First-principles data

| Crystal | Space group | System | Functional | Result | experiment |
|---|---|---|---|---|---|
| spinel cadmium indate | - | (110)-plane biaxial strain: -1% | r²SCAN | volume 13.8 Å³/atom | unstrained CdIn2O4 (Fd-3m): volume = 13.75 Å³/atom (diffraction) |
| scandium niobate | F-43m | in the AlNbO4 lattice | r2SCAN+D3(BJ)-ATM | calculated band gap 5.70 eV | unstrained ScNbO4 (monoclinic wolframite-type, P2/c): band gap = 4.8 eV (powder, UV-vis diffuse reflectance) |
| MgIn2Se4 | I-42m | - | PET-OMat-S (machine-learned potential) | mean lattice thermal conductivity at 300 K 5.091 W/(m K); lattice thermal conductivity across the c axis at 300 K 5.530 W/(m K); lattice thermal conductivity along the c axis at 300 K 4.211 W/(m K); mean lattice thermal conductivity at 300 K with a single isotope of each element 5.174 W/(m K) | - |
| intermetallic LaNiCu2 | R-3m | - | PBEsol | volume 17.6 Å³/atom | - |